Computed values

Formula & Symmetry & Case & Theory & Remark & ΔH$_f$ [eV atom⁻¹] & experiment \\
\hline
InGa$_5$AsSb$_5$ & Cm & - & r2SCAN & - & -0.2 & - \\
InGa$_4$As$_5$ & I-4 & - & MACE-MPA-0 (machine-learned potential) & - & -0.3 & - \\
GaB$_2$Al$_3$Sb$_6$ & P31m & - & LDA & doubtful: it includes the strain energy of another functional's geometry & 0.1 & - \\
Ba$_2$Sb & I4/mmm & - & vdW-DF2 & - & -1.0 & - \\
Hg4S3Se & P3m1 & - & revPBE+D3 & - & -0.1 & - \\
MgAg$_2$Cd & Fm-3m & - & PBEsol & - & -0.2 & - \\
Zr$_2$NbCN$_2$ & Immm & - & PET-MAD-S 1.6 (machine-learned potential) & - & -1.5 & - \\
beta-Si3N4 & P63/m & started as P63 & PBE+D3(BJ) & - & -1.2 & formation enthalpy = -828 kJ/mol, or -1.226 eV/atom (powder, 298.15 K, fluorine combustion calorimetry) \\
IrSi & P2$_1$3 & - & MS2 & doubtful: it includes the strain energy of another functional's geometry & -0.4 & IrSi (Pnma): formation enthalpy = -127.6 kJ/mol (powder, high-temperature mixing calorimetry) \\
Dy$_2$Co$_{17}$B$_3$ & R-3m & - & PBE & - & -0.1 & - \\
Ag$_3$Cu$_3$Al$_2$ & R-3m & - & PBEsol & - & -0.1 & - \\
MgZn2-type ScFe$_2$ & - & FM spin arrangement & PBEsol & - & -0.3 & - \\